First-principles data

TiNiCuAl (P-6m2) | EAM (force field) (remark: without LO-TO splitting) | highest-frequency Γ mode without LO–TO splitting: 296 1/cm
LaCuGa2Al (I-4m2) | DFT-r2SCAN | mass density: 6.394 g/cm3 | average nearest-neighbor distance: 2.681 Å | unit cell dimension a: 4.221 Å | c lattice constant: 10.75 Å | average of the 4 shortest interatomic distances from the Cu site: 2.543 Å
ordered HgSnAs1.5Sb0.5 (C2) | DFT-PBEsol | mass density: 6.912 g/cm3 | average nearest-neighbor distance: 2.652 Å | unit cell dimension a: 13.70 Å | unit cell dimension b: 6.207 Å | c lattice constant: 6.220 Å | β (conventional cell): 116.5 degrees
TaRhCoZn (I-4m2), at a pressure of 5 GPa | DFT-HSE06 | mean atomic volume: 13.3 Å³/atom
AlSiCN (P3m1) | WC | calculated band gap: 3.29 eV
BaLi2HfSe3S (Cm) | AM05 | calculated min. direct gap: 2.502 eV
RbPN2 (Fd-3m) | DFT-r2SCAN (remark: doubtful) | hole effective mass (harmonic mean over directions): 0.704 mₑ
ordered IrSbTe0.25Se0.75 (R3) | DFT-PBEsol | incompressibility: 146 GPa
Ba2SrTiSn2O9 (P-3m1) | r2SCAN+D3(BJ)-ATM | direction-averaged optical dielectric constant: 4.530 | orientationally averaged refractive index in the long-wavelength limit: 2.128 | linear birefringence (e-ray index minus o-ray index): -0.015
Ga2NAs (P-4m2) | DFT-PBEsol (remark: without LO-TO splitting) | highest-frequency Γ mode without LO–TO splitting: 502 1/cm
Al3PAsSb (P3m1) | MS2 | calculated band gap: 0.84 eV
SiGe4C (P3m1) | DFT-r2SCAN (remark: without LO-TO splitting) | highest-frequency Γ mode without LO–TO splitting: 646 1/cm
Zr2RuGe (P21/m) | r2SCAN+rVV10 | calculated band gap: 0.00 eV
BaSrAu4Ag2Zn4 (C2/m), at 3 GPa | DFT-HSE06 | calculated band gap: 0.00 eV
AsSBr (P21/m) | vdW-DF3-opt1 | hole effective mass (harmonic mean over directions): 1.146 mₑ
KPbSb (P4/nmm) | DFT-HSE06 | calculated band gap: 0.00 eV
TiNbRu2 (P4/mmm), shear strain of +2.4% between the [100] and [001] directions | HSE12 (remark: without LO-TO splitting) | highest-frequency Γ mode without LO–TO splitting: 275 1/cm
CdS (R3m), +2.25% biaxial strain in the (0001) plane | MACE-MPA-0 (machine-learned potential) | E_strain: 7.029 meV per atom | mean in-plane normal stress in the tension-positive convention: 1.863 GPa
BeZn3Te4 (P-43m), under biaxial strain of -0.75% in the (111) plane | PBEsol+D3(BJ) | static k value: 10.4
SnSSe (P3m1) | HSE06+D3(BJ) | calculated band gap: 1.36 eV [experiment: SnSSe (alloy, P-3m1): band gap 1.59 eV (nanostructure, diffuse reflectance)]
BeSiP2 (I-42d) | DFT-r2SCAN | mean atomic volume: 16.7 Å³/atom
Fe8B3C (P422) | DFT-r2SCAN (remark: doubtful) | mean atomic volume: 9.1 Å³/atom
SrCaLaTaO6 (Cm) | DFT-PBEsol | calculated min. direct gap: 3.842 eV
SnPb3O8 (Pm) | SevenNet-0 (machine-learned potential) | mean atomic volume: 13.6 Å³/atom